Computed values

B2AsP (I-42d, No. 122) was studied in r²SCAN, where its electronic contribution to the dielectric constant from r2SCAN equals 9.12. CuAu-ordered Ga0.5Al0.5N was studied in r²SCAN, where its electronic contribution to the dielectric constant from r2SCAN equals 4.81. Experimentally, Ga0.5Al0.5N (alloy, P63mc) has an electronic permittivity of 4.4 (film, in the basal plane, infrared ellipsometry).